First-principles data

When Mg3SeTe2 (space group P-3m1) is calculated with PET-OMat-S (machine-learned potential), the V/N is 25 Å^3/atom.
We ran PBEsol on a two-dimensional structure of AlGa5Se6 (biaxial in-plane strain ε = -0.75%) (remark: doubtful) and found that its ionization potential is 5.8 eV.
We ran PET-OMAD-S (machine-learned potential) on WGe2 (tungsten digermanide) (space group I4/mmm) and found that its formation energy from the elements is 0.0 eV atom⁻¹.
We ran LAK on YScAlN3 (space group C2/m) (remark: doubtful: it includes the strain energy of another functional's geometry) and found that its energy difference ΔE with respect to the Imm2 ordered configuration is -2.257 meV/atom.
We ran HSE06 on a sheet of GeSnS2Se2 and found that its ionization potential is 6.5 eV.
When W3Ta5 (space group P2/m) (at the lattice parameters of W3Mo5) is calculated with PBE, the computed electronic band gap is 0.0 eV.
We ran PET-MAD-S 1.6 (machine-learned potential) on tetragonal diplatinum silicide (remark: doubtful) and found that its V/N is 15 Å^3/atom. In the lab, it shows a volume of 15.49 Å³/atom (diffraction).
When CuPt-ordered In0.5Ga0.5Sb (space group R3m) ((0001) biaxial strain, ε = +2%) is calculated with PBEsol, the elastic strain energy is 6.894 meV/atom and the half-trace of the in-plane stress tensor (compression negative) is 1.752 GPa.